DFT results

At the PBEsol level, neutral antisite tantalum on the tungsten sublattice (next to 8 W) in tetragonal intermetallic TaW₈ (I4/mmm, No. 139) (27-atom supercell, Ta-rich conditions) shows a defect formation enthalpy ΔHf of -0.41 eV.
According to PBEsol, pyrochlore Nd₂Sn₂O₇ has a largest on-site spin moment of 2.875 Bohr magnetons. Measurements on it find an ordered moment of 1.708 μB (pyrochlore, powder, for Nd, 0.06 K, quoted from earlier experiment).
At the PBEsol level, orthorhombic cesium rubidium gold oxide (CsRb₃Au₄O₄) (Imm2, No. 44) shows a mean atomic volume of 24.2 Å³ per atom.
At the HSE06 level, a neutral vacant barium site in hexagonal intermetallic BaAg₂Sn₃ (P6/mmm, No. 191) (36 atoms per supercell) shows a mean density of states in a window of roughly ±0.4 eV centred on EF of 0.314 states/eV per atom.
At the r2SCAN level, monoclinic Ba₄Ge₂O (P2₁/m, No. 11) shows a mean density of states in a window of roughly ±0.4 eV centred on EF of 0.287 states/eV per atom.
At the r2SCAN level, triclinic yttrium hafnium oxide (Y₄Hf₃O₁₂) (P1̄, No. 2) shows a mean atomic volume of 13.1 Å³ per atom.
According to r²SCAN+D3(BJ), the (010) facet of monoclinic silver zinc gallium sulfide (AgZnGaS₃) (Cm, No. 8) (thickness t = 7.6 Å) (remark: doubtful: it includes the strain energy of another functional's geometry) has a surface energy per unit area of 0.56 J m⁻².
At the PBEsol level, orthorhombic TaMoGe₂Si₂ (Amm2, No. 38) shows a mean atomic volume of 14.6 Å³ per atom.
At the HSE06 level, the (110) surface of Cs3BP2 (C2/c) (19.8 Å film) shows a theoretical E_gap of 1.76 eV.
According to r2SCAN, the (110) facet of tetragonal intermetallic V₄W₃Mn (P4/mmm, No. 123) (thickness t = 8.5 Å) has a surface energy per unit area of 3.12 J m⁻².
According to PBEsol, a gallium substitutional on tungsten in scheelite-type BaWO₄ (I4₁/a, No. 88) (site fraction 1/8) has a total spin moment ms of the cell of 3 Bohr magnetons and a largest on-site spin moment of 0.589 Bohr magnetons.
At the MACE-MPA-0 (machine-learned potential) level, trigonal lithium strontium selenide (Li₂SrSe₂) (P3̄m1, No. 164) shows a mean atomic volume of 23.7 Å³ per atom.
According to LAK, tetragonal tantalum niobium boride (TaNbB₂) (P4/mmm, No. 123) (remark: doubtful: it includes the strain energy of another functional's geometry) has a ΔH_mix relative to TaB (Fm3̄m) and NbB (Fm3̄m) of 1.182 meV per atom.
According to mBEEF, an iridium substitutional on aluminum in B2 FeAl (site fraction 1/16) (remark: doubtful: it includes the strain energy of another functional's geometry) has a ΔE_sub of 0.36 eV.
According to LDA, the (100) surface of AuAl (Pnma) (15.5 Å film) has a WF of 4.51 eV.
At the LDA level, the (112̄0) facet of trigonal rubidium potassium zinc phosphide (RbKZn₂P₂) (P3̄m1, No. 164) (thickness t = 6.1 Å) shows an ionization potential (IP) of 3.74 eV.